Within DFT-r2SCAN, Ba₄Te₃Se (Pm3̄m, No. 221) (in the Ba₄PoTe₃ lattice) is found to have a mean nearest-neighbour distance of 3.549 Å and an average Se-site bond length (6 nearest neighbors) of 3.549 Å.
Cu₂HgPbSSe₃ (Cm, No. 8) was studied in DFT-PBEsol, where its lowest ω_opt(Γ) (< 0 if imaginary) equals 40.47 cm-1.
Within DFT-r2SCAN, ScIr3B2 (P6/mmm) is found to have an electronic density of states near the Fermi level (within about 0.2 eV) of 0.272 states/eV per atom, a direction-averaged ω_p of 3.926 eV, a Drude ħω_p (ab-plane component) of 4.051 eV, a c-axis Drude plasma frequency of 3.665 eV, a ρ_0λ averaged over transport directions of 20.25 10⁻¹⁶ Ω m² and a (ρλ)_ab of 23.92 10⁻¹⁶ Ω m².
Within MACE-MPA-0 (machine-learned potential), CaMg₃H₄P₄ (P2, No. 3) (remark: doubtful: it relaxed to a cell whose proportions differ from the given one's by over 8%) is found to have a G_VRH of 9.87 GPa, a VRH Young's modulus of 25.82 GPa, a ν_VRH of 0.308, a longitudinal wave velocity of the polycrystalline aggregate of 4.422 km/s, a polycrystalline shear wave velocity of 2.331 km/s and a Debye temperature Θ_D from the average sound velocity of 294.2 K.
Within MACE-MPA-0 (machine-learned potential), MnCo₄ (I4/m, No. 87) is found to have an incompressibility of 142 GPa.
Cs₄Zn₂SnSi (Amm2, No. 38) was studied in PET-OMat-S (machine-learned potential) (remark: without LO-TO splitting), where its maximum zone-center phonon frequency (no LO-TO splitting) equals 313 cm-1.
Within rVV10, HfSTe (P6̄m2, No. 187) is found to have a lowest ω_opt(Γ) (< 0 if imaginary) of 18.53 cm-1.
YSeO (Cmce, No. 64) was studied in DFT-r2SCAN, where its volume per atom equals 18.0 Å3/atom.
MgO (Fm-3m) (+3.6% biaxial strain in the (110) plane, other dimensions held) was studied in DFT-PBEsol, where its calculated band gap E_g equals 3.88 eV. Experimentally, unstrained MgO (rock salt, Fm-3m) has a band gap of 7.83 eV.
M'-YTaO4 (P2/c) (+1% biaxial strain in the (100) plane) was studied in DFT-PBEsol, where its total energy per atom referenced to zero strain equals 2.036 meV per atom and its ⟨σ_∥⟩ (tension positive) equals 2.653 GPa.
InGaNAs (R3m, No. 160) (-2% biaxial strain parallel to (0001)) was studied in DFT-r2SCAN, where its ⟨σ_∥⟩ (tension positive) equals -3.763 GPa.
InAl₂S₃ (C2/m, No. 12) was studied in HSE06+D3(BJ) (remark: without LO-TO splitting), where its maximum zone-center phonon frequency (no LO-TO splitting) equals 493 cm-1.
TaNbRu₄Ni₂ (I4/mmm, No. 139) was studied in DFT-HSE06, where its lowest ω_opt(Γ) (< 0 if imaginary) equals 92.18 cm-1.
Cs₂CdO₂ (I4/mmm, No. 139) was studied in DFT-PBEsol, where its G_VRH equals 9.04 GPa, its VRH Young's modulus equals 24.16 GPa, its elastic stiffness coefficient c11 equals 29.44 GPa, its elastic stiffness coefficient c12 equals 15.53 GPa and its elastic stiffness coefficient c13 equals 23.44 GPa.
MgIn2Se4 (P-42m) was studied in DFT-r2SCAN, where its formation enthalpy equals -0.92 eV per atom.
Within DFT (LDA), Y₄SbS₃ (Cmmm, No. 65) is found to have a formation enthalpy of -1.97 eV per atom.
Within DFT-PBEsol, ZrAu (P4/nmm, No. 129) is found to have a volume per atom of 19.3 Å3/atom.
SrLa₂O₂F₄ (I4/mmm, No. 139) was studied in SevenNet-0+D3(BJ) (machine-learned potential) (remark: doubtful: the cell is unstable against strain in DFT), where its G_VRH equals 37.12 GPa, its VRH Young's modulus equals 98.53 GPa, its elastic stiffness coefficient c11 equals 148.5 GPa, its elastic stiffness coefficient c12 equals 30.61 GPa, its elastic stiffness coefficient c13 equals 85.43 GPa and its elastic stiffness coefficient c33 equals 204.2 GPa.
Within r2SCAN+D3(BJ), LiBeAs (P4/nmm, No. 129) (+3% biaxial strain parallel to (100)) is found to have a volume per atom of 14.9 Å3/atom. Experiment gives unstrained LiBeAs (P4/nmm) a volume of 14.57 Å³/atom (diffraction).
Ga₃AsSe₃Te₃ (R3m, No. 160) was studied in HSE06+D3(BJ), where its calculated band gap E_g equals 0.00 eV.
Zr2InAl (P4/mmm) (-1% biaxial strain in the (100) plane) was studied in TASK, where its electronic density of states near the Fermi level (within about 0.2 eV) equals 0.576 states/eV per atom and its avg. Fermi velocity v_F equals 4.593 10⁵ m/s.
NbRhPtCu (I4̄m2, No. 119) was studied in rMS-RPBEl, where its volume per atom equals 14.4 Å3/atom.
Within PET-OMAD-S (machine-learned potential), In2Ga2AsSbP2 (Pm) (at 1 GPa) is found to have a lowest ω_opt(Γ) (< 0 if imaginary) of 40.74 cm-1.
Li3As (Pm-3n) was studied in DFT-PBEsol (remark: without LO-TO splitting), where its maximum zone-center phonon frequency (no LO-TO splitting) equals 558 cm-1.